B3LYP predicts that TaCu3Se4 (P-43m) has a mean atomic volume of 26 Å³/atom.

DFT (r2SCAN) gives the (100) Sc5BiTl2Te10 surface (C2/m) a γ_surf of 0.3 J/m².

DFT (r2SCAN) gives CaMg3Ti4O12 (R3) an elastic shear modulus of 85 GPa and an elastic modulus (E) of 218 GPa.

DFT (r2SCAN) predicts that TiZn2GeN4 (Pc) has a magnetic moment of 0.0 μ_B/atom.

DFT (r2SCAN) predicts that BN (Imm2) has a ΔEf of -1.3 eV per atom. As measured, BN (hexagonal (graphite-like), P63/mmc) has a formation enthalpy of -254 kJ/mol.

DFT (r2SCAN) gives the (112) Au4Ag11Li surface (I4/mmm) a γ_surf of 1.0 J/m².

HSE06 with spin-orbit coupling where it matters, over all directions predicts that AlSi4C4N (R3m) has an effective mass of electrons of 0.46 m0.

r2SCAN+U gives FeLaCaO4 (Cmc2_1) a magnetic moment of 0.0 μ_B/atom.

DFT (r2SCAN) predicts that GaAgI4 (I-4) has a bulk modulus B0 of 8 GPa.

DFT (r2SCAN) gives SrAl2O7B2 (P6_322) a mean atomic volume of 14 Å³/atom. Experimentally, SrAl2O7B2 (R32) has a volume of 13.84 Å³/atom (diffraction).

DFT (r2SCAN) gives Sc2CoIn (P4/mmm) a bulk modulus B0 of 85 GPa.

AMSET without the carriers' screening of phonons (r2SCAN's bands fitted to HSE06's, with spin-orbit coupling) gives ordered Ga0.5Al0.5Te (R3m) (temperature: 600, bands: hse06, carriers: holes, doping: 19) a polar optical phonon (POP) fraction of intrinsic hole scattering at 600 K of 80 %, a 1/τ_POP (holes, pure crystal, 600 K) of 58.8 per ps and a Seebeck coefficient calculated with AMSET at 600 K and a hole concentration of 10¹⁹ cm⁻³ of 290 μV K⁻¹.